Simulation summary

optB88-vdW gives Sc₂AlBi₃ [P6̄m2] a computed energy band gap of 0.00 eV.

GGA-PBEsol gives FeB-type titanium monosilicide [Pnma] (biaxially strained by -1.2% in the (100) plane) a computed energy band gap of 0.00 eV. In the lab, unstrained TiSi (Pnma) shows a band gap of 0 eV (metallic, no gap).

r²SCAN predicts that CsRbFCl [P4mm] (+1.5% strain applied along the [110] axis) has a computed energy band gap of 5.31 eV.

PBE+D3(BJ) gives Mg₃H₄Se₅ [P3̄m1] (under an applied pressure of 6 GPa) a computed energy band gap of 2.13 eV.

HSE06@PBE gives Ga2AlPAs2 [Pm] (+2% biaxial strain in the (001) plane) a computed energy band gap of 1.57 eV.

GGA-PBE gives NbP [I41md] (-1.5% uniaxial strain along [001]) a computed energy band gap of 0.00 eV. In experiments on unstrained NbP (I41md), the band gap is 0 eV (a metal, no gap).

LDA (VWN) predicts that InAlSe₃ [R3̄] has a computed energy band gap of 0.00 eV.

HSE06@PBE predicts that ZrSn3S8 [R-3m] (-2% uniaxial strain along [0001]) has a computed energy band gap of 1.53 eV.

HSE gives ordered Ge₀.₇₅Si₀.₂₅ [R3m] a computed energy band gap of 0.89 eV.

HSE03 predicts that Na₂TiWO₆ [R3] (-1.5% strain applied along the [112̄0] axis) has a computed energy band gap of 3.15 eV.

rev-vdW-DF2 predicts that ZrSe2 [P-3m1] has a computed energy band gap of 0.16 eV. Measurements on it find a band gap of 1.12 eV (single crystal, optical absorption).

GGA-PBEsol gives AgAs₂ [I4/mcm] a computed energy band gap of 0.00 eV.

GGA-PBEsol gives NbW₃O₈ [Cm] (at the lattice parameters of NbV₃O₈) a computed energy band gap of 0.00 eV.

PBE+D3(BJ) gives zirconium triselenide (ZrSe₃) [P2₁/m] (uniaxially strained by +2% along [010], zero transverse strain) (remark: doubtful: the gap is so narrow that the bands may be crossed or inverted) a computed energy band gap of 0.11 eV. In the lab, ZrSe3 (P21/m) shows an optical gap of 1.1 eV (for indirect transitions, at room temperature, from a Tauc plot of absorption, on a single crystal).

WC gives rock-salt lead selenide [Fm3̄m] (remark: doubtful: the gap is so narrow that the bands may be crossed or inverted) a computed energy band gap of 0.14 eV. When PbSe (Fm-3m) is measured, the band gap is 0.28 eV (300 K).

r²SCAN gives ordered Ba₀.₅Sr₀.₅ZrO₃ [P4/mmm] (+1.6% strain applied along the [001] axis) a computed energy band gap of 3.72 eV.

r²SCAN gives ordered Sn₀.₂₅Si₀.₂₅Ge₀.₅ [Cm] (Cm ordering, 44% unlike pairs) a computed energy band gap of 0.00 eV.

DFT-LDA gives ordered PbMo₀.₅W₀.₅O₄ [I4̄] (-1% strain applied along the [110] axis) a computed energy band gap of 2.61 eV.

GGA-PBEsol predicts that ScSbSeTe₂ [Imm2] has a computed energy band gap of 0.00 eV.

PBE0@PBE gives BeZn₃S₄ [P3m1] a computed energy band gap of 4.65 eV.

HSE predicts that brookite (titanium dioxide) (uniaxially strained by -3% along [001], zero transverse strain) has a computed energy band gap of 3.78 eV. In the lab, unstrained TiO2 (brookite, Pbca) shows a band gap of 3.2 eV.

DFT-LDA predicts that Ba₃Ti₂O₇ [Fmm2] has a computed energy band gap of 2.11 eV.

HSE06@PBE predicts that GeSiO4 [I41md] has a computed energy band gap of 4.59 eV.

GLLB-SC gives a sheet of hafnium disulfide (HfS₂) a computed energy band gap of 2.50 eV.

DFT-LDA gives BaZrO2Se [P4/mmm] (at 2.5 GPa) a computed energy band gap of 1.54 eV.

PW91 predicts that Zr₄PtZn [C2/m] (biaxially strained by -1% in the (001) plane) has a computed energy band gap of 0.00 eV.

DFT-LDA predicts that Fe₂PtNi [Pmmm] (-1.2% strain applied along the [010] axis) has a computed energy band gap of 0.00 eV.

GGA-PBEsol predicts that alpha-Sn [Fd-3m] has a computed energy band gap of 0.00 eV. Experiment gives Sn (Fd-3m) a band gap of 0.0 eV (α, 300 K).

rev-vdW-DF2 gives NbGeCSi [P3m1] (at the lattice parameters of TiGeCSi) a computed energy band gap of 0.00 eV.

HSE06@PBE gives SnGe₂N₄ [Imma] (+2% (001) biaxial strain, out-of-plane dimension fixed) a computed energy band gap of 1.40 eV.

r2SCAN+D4 gives B2NAs [Pm] (+4.5% shear strain between [001] and [010]) a computed energy band gap of 0.00 eV.

AM05 predicts that B11 TiAg [P4/nmm] has a computed energy band gap of 0.00 eV.